ScF3 (space group R-3c, rhombohedral)
functional: PET-OMat-S (machine-learned potential)
volume: 17 Å3/atom
measured: ScF3 (Pm-3m): volume = 16.15 Å³/atom (300 K, diffraction)

Sr2HfTiO6 (space group Amm2, orthorhombic)
functional: GGA-PBE
volume: 13 Å3/atom

MoWS2Se2 (space group P-6m2), -0.75% biaxial strain in the (0001) plane
functional: GFN1-xTB (tight binding)
volume: 18 Å3/atom

KCo2Se2 (space group I4/mmm, tetragonal)
functional: SevenNet-0 (machine-learned potential)
volume: 20 Å3/atom

MgZn3O4 (space group Pm)
functional: GGA-PBEsol
volume: 12 Å3/atom

Ga2Al2Sb3P (space group P3m1), -1.5% biaxial strain in the (0001) plane
functional: GGA-PBEsol
volume: 26 Å3/atom

Zn2SnSiO6 (space group R3, rhombohedral)
functional: vdW-DF
volume: 11 Å3/atom

TiSn3S4Se4 (space group C2/m, monoclinic), +3% biaxial strain in the (010) plane
functional: LDA
volume: 24 Å3/atom

ZnTe, -3% biaxial strain in the (110) plane
functional: PBEsol+D3(BJ)
volume: 26 Å3/atom
measured: unstrained ZnTe (F-43m): volume = 28.22 Å³/atom (diffraction)

AlBN2 (space group P-6m2)
functional: PBE+D3(BJ)
volume: 12 Å3/atom

stishovite (SiO2) (space group P42/mnm)
functional: LDA
volume: 8 Å3/atom
measured: volume = 7.76 Å³/atom (diffraction)

Si4CSn3 (space group Pm, monoclinic)
functional: PET-MAD-S 1.6 (machine-learned potential)
volume: 22 Å3/atom